Computed values

Calculations on SrNiO2 in Pmmn with r2SCAN+U yield an average volume per atom of 13.2 A^3/atom. Experimentally, SrNiO2 (Cmcm) has a volume of 14.34 Å³/atom (diffraction).